First-principles data

DFT (r2SCAN) run on SnInHf (Cmcm) finished: lowest zone-center optical phonon frequency (negative if imaginary) = 61.95 cm-1
AM05 run on Heusler InAg2Y finished: DOS near EF (about ±0.2 eV) = 0.339 states/eV per atom, average vF = 7.290 10⁵ m/s
DFT (r2SCAN) run on ordered AlP0.2Sb0.8 (I-4) finished: reciprocal of the direction-averaged inverse hole effective mass = 0.242 m_0
hybrid DFT (HSE06) run on Fe2Sr2OS2Br2 (I4/mmm) finished: ΔEf = -1.55 eV per atom
DFT (PBEsol) run on tetragonal scheelite VBiO4, -3% biaxial strain in the (110) plane finished: εs = 43.2; vs expt.: unstrained VBiO4 (monoclinic scheelite): static permittivity 68 (ceramic, at microwave frequency)
DFT-LDA run on delta-GaSe, +2% uniaxial strain along [11-20] finished: calculated lowest direct band-gap energy E_dir = 0.557 eV; vs expt.: GaSe (P63mc): band gap 3.5 eV (film, 1 layer, 77 K, scanning tunnelling spectroscopy)
DFT (PBEsol) run on ScLuGe2O7 (C2) finished: calculated lowest direct band-gap energy E_dir = 3.994 eV
DFT (PBEsol) run on Hf2Mo3Pt (R-3m) finished: DOS near EF (about ±0.2 eV) = 0.908 states/eV per atom, Hill-averaged shear modulus GH = 74.37 GPa, Young's modulus (Voigt–Reuss–Hill average) = 200.3 GPa, stiffness matrix element C11 = 321.6 GPa, stiffness matrix element C12 = 190.0 GPa, stiffness matrix element C13 = 145.5 GPa
AM05 run on VSi2 (Fddd), -1% biaxial strain in the (100) plane finished: DOS near EF (about ±0.2 eV) = 0.504 states/eV per atom, elastic strain energy = 3.698 meV/atom, average in-plane stress (σxx + σyy)/2 (tensile > 0) = -4.851 GPa
DFT (r2SCAN) run on Hf2PtNiGe2 (R3m) finished: calculated energy band gap = 0.86 eV
HSE12 run on PtPdSr2 (R3m) finished: stiffness matrix element C13 = 7.12 GPa, stiffness matrix element C33 = 26.27 GPa, stiffness matrix element C44 = 4.32 GPa, Hill-averaged Poisson ratio = 0.344, vL (polycrystal) = 2.504 km/s, speed of sound (shear waves, polycrystal) = 1.222 km/s
hybrid DFT (HSE06) run on CsIF6 (R-3), -2% biaxial strain in the (10-10) plane finished: calculated lowest direct band-gap energy E_dir = 5.269 eV